DFT results

Task: estimate the HSE06 result for rhombohedral AlGa2InSb4 in R3m, rhombohedral.
Answer: theoretical band gap Eg 0.41 eV

Q: What does HSE06 give for cubic AuGaMgY in F-43m, cubic (ε = +2% along [110], all other strain components zero)?
A: The theoretical band gap Eg is 0.00 eV.

Task: estimate the r²SCANh result for monoclinic AcInTe2 in P21/m, monoclinic.
Answer: theoretical band gap Eg 1.94 eV

Q: What does r2SCAN give for BaV2PdO8 in P-3 (+2% biaxial strain in the (11-20) plane)?
A: The theoretical band gap Eg is 2.08 eV.

Task: estimate the DD-RSH-CAM result for tetragonal F5GaIn2 in I4mm, tetragonal (uniaxial strain ∥ [110]: -1%).
Answer: theoretical band gap Eg 4.47 eV

Task: estimate the PBEsol result for hexagonal AuC2Nb4S in P-6m2, hexagonal.
Answer: theoretical band gap Eg 0.00 eV

Q: What does HSE06 give for Nb3Sc2Zn in P4/mmm (on the lattice of Zr3Sc2Zn)?
A: The theoretical band gap Eg is 0.00 eV.

Task: estimate the TPSS result for YScCuIn in F-43m.
Answer: theoretical band gap Eg 0.00 eV

Q: What does HSE06 give for orthorhombic AgS2Y in Pmm2, orthorhombic (constrained to the YAgSe2 lattice)?
A: The theoretical band gap Eg is 0.98 eV.

Q: What does HSE06 give for InGa4AlN6 in P3m1?
A: The theoretical band gap Eg is 2.24 eV.

Task: estimate the DD-RSH-CAM result for InPS4 in I-4 (+1% uniaxial strain along [001]).
Answer: theoretical band gap Eg 4.00 eV
Experiment gives unstrained InPS4 (I-4) a band gap of 3.44 eV.

Task: estimate the M06-SX result for ilmenite-type LiNbO3 in R-3 (-1% biaxial strain in the (11-20) plane).
Answer: theoretical band gap Eg 6.18 eV
In experiments on unstrained LiNbO3 (trigonal, R3c), the band gap is 4.2 eV (single crystal).

Task: estimate the HSE06 result for orthorhombic As4GaIn3 in Pmn21, orthorhombic.
Answer: theoretical band gap Eg 0.58 eV
Measurements on As4GaIn3 (alloy, F-43m) find a band gap of 0.57 eV (13 K, photoluminescence).

Task: estimate the PBEsol result for monoclinic PdSe4Te in P2/m, monoclinic.
Answer: theoretical band gap Eg 0.00 eV

Task: estimate the HSE06 result for lonsdaleite (C) in P63/mmc, hexagonal (initial structure: lonsdaleite).
Answer: theoretical band gap Eg 4.49 eV
As measured, C (diamond, Fd-3m) has a band gap of 5.45 eV (298 K).

Task: estimate the HSEsol+SOC result for hexagonal Ge2RhSi3Zr3 in P-62m, hexagonal (constrained to the Zr3RhGa3Ge2 lattice).
Answer: theoretical band gap Eg 0.00 eV

Task: estimate the HSE06 result for tetragonal O4SnTi in I-4m2, tetragonal.
Answer: theoretical band gap Eg 3.96 eV

Task: estimate the r2SCAN result for Ag3Tl2BiO6 in C2/m.
Answer: theoretical band gap Eg 1.38 eV

Q: What does PBEsol give for monoclinic F6MgTi in C2/m, monoclinic?
A: The theoretical band gap Eg is 4.72 eV.

Task: estimate the PBEsol+D3(BJ) result for AgAuCl4 in C2/c (+2% biaxial strain in the (001) plane, other dimensions held).
Answer: theoretical band gap Eg 0.63 eV

Q: What does r2SCAN give for hexagonal CGaW2 in P63/mmc, hexagonal (1.5 GPa)?
A: The theoretical band gap Eg is 0.00 eV.

Task: estimate the HSE06 result for tetragonal F4FeLi in I-4, tetragonal.
Answer: theoretical band gap Eg 6.03 eV

Q: What does OFR2 give for ZnHfO3 in Pnma?
A: The theoretical band gap Eg is 3.10 eV.

Task: estimate the OFR2 result for cubic AlHfIrMg in F-43m, cubic.
Answer: theoretical band gap Eg 1.10 eV